DFT results

Within DFT (PBE), Ba$_4$Zn$_3$CdO$_4$Se$_4$ (Pm) (remark: doubtful) is found to have a harmonic mean of the directional hole effective masses of 0.629 m₀. Within GLLB-SC, the (100) surface of stishovite (SiO2) (P42/mnm) (4.2 Å film) is found to have a calculated electronic band gap of 8.42 eV. When bulk SiO2 (P42/mnm) is measured, the optical gap is 8.75 eV (single crystal, 290 K, optical absorption threshold). Within AM05, Cs2SnClI5 (I4mm) is found to have a m$_e$* of 0.31 m₀. W$_3$S$_4$Se$_2$ (Cm) was studied in RPBE (remark: doubtful: it includes the strain energy of another functional's geometry), where its heat of formation equals -0.59 eV atom⁻¹. Within BLYP, rutile-type iridium oxide is found to have a volume per atom of 11.3 Å^3/atom. Experiment gives IrO2 (P42/mnm) a volume of 10.68 Å³/atom (diffraction). A 2D sheet of TaWS$_2$Se$_2$ (Pm) (2 monolayers) was studied in PBE+D3(BJ), where its electronic density of states near the Fermi level (within about 0.2 eV) equals 0.496 states/eV per atom. The (100) surface of IrRh2Sn (I4/mmm) (7.9 Å film) was studied in PET-MAD-S 1.6 (machine-learned potential), where its surface energy per unit area equals 1.87 J m⁻². Within DFT (PBEsol), a 2D sheet of Si$_5$C$_3$ is found to have an average in-plane Young's modulus of the sheet of 122.7 N/m. The (100) surface of Mg4PdZn (C2/m) (5.0 Å film) was studied in DFT (PBE), where its calculated electronic band gap equals 0.00 eV. A neutral Mo vacancy in KMo2AgC2 (P-6m2) (24-atom cell, from the pure elements) was studied in PET-MAD-S 1.6 (machine-learned potential), where its defect formation energy equals 2.18 eV. La$_2$Y$_2$ScAl$_3$O$_{12}$ (P$\bar{4}$) was studied in MACE-MPA-0+D3(BJ) (machine-learned potential) (remark: doubtful: the cell and its end members may not have kept one structure), where its enthalpy of mixing ΔH$_{mix}$ from the I$\bar{4}$2m end members LaYAl$_2$O$_6$ and LaYSc$_2$O$_6$ equals 8.827 meV/atom. Pb2Si4C5Ge (Cm) was studied in DFT (PBEsol) (remark: doubtful: a reported test of magnetic order or of stability may not show what is said of it), where its heat of formation equals 0.53 eV atom⁻¹.